DFT results

* ScAg2Al (Fm-3m): r²SCAN average DOS within approximately ±0.2 eV of the Fermi level 0.370 states/eV per atom, Fermi velocity averaged over the Fermi surface 6.211 10⁵ m/s
* tetragonal Mo₃Ta (#123): revPBE theoretical electronic band gap 0.00 eV
* delta-SnAu (#194), under 2 GPa pressure: PBE+D3(BJ) cell volume per atom 22.6 Å^3/atom; vs experiment: SnAu (P63/mmc) at ambient pressure: volume 22.35 Å³/atom (diffraction)
* bcc vanadium metal, under 12 GPa pressure: r²SCAN cell volume per atom 12.6 Å^3/atom; vs experiment: V (Im-3m) at ambient pressure: volume 13.89 Å³/atom (diffraction)
* tetragonal AgCu₂Ni (#123): DFT-LDA C33 216.9 GPa, C44 93.86 GPa, Hill-averaged Poisson ratio 0.359, polycrystalline P-wave velocity 5.078 km/s, speed of sound (shear waves, polycrystal) 2.382 km/s, elastic-constant Debye temperature T_D 348.9 K
* trigonal TaTiCN (#156): r²SCAN average DOS within approximately ±0.2 eV of the Fermi level 0.247 states/eV per atom, Fermi velocity averaged over the Fermi surface 4.236 10⁵ m/s
* tetragonal AuRhMg₂ (#123): PET-OMAD-S (machine-learned potential) compression modulus 108 GPa
* hexagonal lanthanum oxysulphide, biaxially strained by +0.8% in the (0001) plane: PBE+D3(BJ) theoretical minimum direct band gap 3.460 eV
* CaZn2Sb2 (P-3m1), -1% biaxial strain in the (0001) plane: AM05 average DOS within approximately ±0.2 eV of the Fermi level 0.032 states/eV per atom
* trigonal AlBN₂ (#156), biaxially strained by -2.4% in the (101̄0) plane: GGA-PBE E(ε) − E(0) 15.82 meV per atom, average in-plane normal stress (+ tensile, − compressive) -11.79 GPa
* wurtzite cadmium(II) sulfide, under 3 GPa pressure: HSE06@PBE theoretical minimum direct band gap 2.227 eV; vs experiment: CdS (hexagonal (wurtzite), P63mc) at ambient pressure: band gap 2.44 eV (powder, UV-Vis diffuse reflectance)
* rock-salt CaS (Fm-3m): LAK theoretical minimum direct band gap 3.919 eV; vs experiment: smallest direct gap 5.3 eV